Calculated properties

## Al5In3N4P4 (space group Cm)
DFT (PBE) results
E_mix (ref. In2NP and Al2NP, both Pmc21): 79.37 meV atom⁻¹

## Ni4SiGe3 (space group Pm), neutral vacant nickel site (site 4 of 4), 32-atom supercell, referenced to the pure elements
PET-OMat-S (machine-learned potential) results
formation enthalpy: 1.2 eV

## wilkmanite (Ni3Se4) (space group C2/m), (0 0 1) face, 5.3 Å thick film
r2SCAN meta-GGA results
density of states N(E) averaged over approximately EF ± 0.2 eV: 0.753 states/eV per atom

## spinel CdIn2O4 (space group Fd-3m)
r2SCAN meta-GGA results
a-axis lattice constant: 9.225 Å
experimental value: a = 9.167 Å (spinel)

## Ga2Al4PAs5 (space group P3m1), neutral vacant arsenic site (site 2 of 5), 36-atom supercell, referenced to the pure elements
r2SCAN meta-GGA results
remark: doubtful: it includes the strain energy of another functional's geometry
formation enthalpy: 3.8 eV

## Ta3N5 (space group Cmcm), (0 0 1) face, 15.4 Å thick film
DFT (PBEsol) results
E_vac − E_VBM: 4.8 eV
experimental value: Ta3N5 (orthorhombic, Cmcm): ionisation energy = 6.2 eV (nanostructure, UPS)

## Li2CdSnGe2 (space group R3m), (11-20) face, 6.7 Å thick film
PET-OMAD-S (machine-learned potential) results
γ_surf: 0.6 J/m^2

## CaMgH4 (space group P21/m), neutral vacant hydrogen site (site 3 of 4), 24-atom supercell, referenced to the pure elements
DFT (PBE) results
formation enthalpy: 1.3 eV

## LaYO3 (space group P1), neutral O vacancy (site 1 of 9), 30-atom cell
DFT (PBE) results
average outward displacement of the defect's nearest neighbors: 0.119 Å
largest host-atom relaxation distance: 0.206 Å

## Pt5Cu3Al2 (space group C2/m)
DFT-LDA results
density of states N(E) averaged over approximately EF ± 0.4 eV: 0.488 states/eV per atom

## Sb8Te3S9, two-dimensional structure
DFT (PBE) results
mixing enthalpy ΔH_mix with respect to Sb2Te3 and Sb2S3 in the same 2D structure: 29.98 meV atom⁻¹

## RuZnB4 (space group Pmm2)
DFT (PBE) results
lowest zone-center optical phonon frequency (negative if imaginary): 84.78 cm-1

## TaSn2S3Se3, neutral Sn vacancy (next to 2 S and 4 Se) in a sheet, 27-atom cell, from the pure elements
DFT (PBE) results
formation enthalpy: 2.2 eV

## orthorhombic PtSi (space group Pnma), tin dopant on a silicon site, 25% Sn doping
rev-vdW-DF2 results
density of states N(E) averaged over approximately EF ± 0.4 eV: 0.267 states/eV per atom

## InGaSe2 (space group P3m1)
DFT-LDA results
remark: doubtful: the gap is so narrow that the bands may be inverted
directional harmonic mean hole mass ⟨1/mh*⟩⁻¹: 0.087 m_e

## SnSiO4 (space group Pc), N substituting for O (site 3 of 4), 12.5% N
PBE0 results
calculated largest gap near EF: 3.959 eV
calculated occupied-unoccupied gap: 3.959 eV
total spin magnetic moment of the cell: 1 μ_B
maximum local spin moment: 0.604 μ_B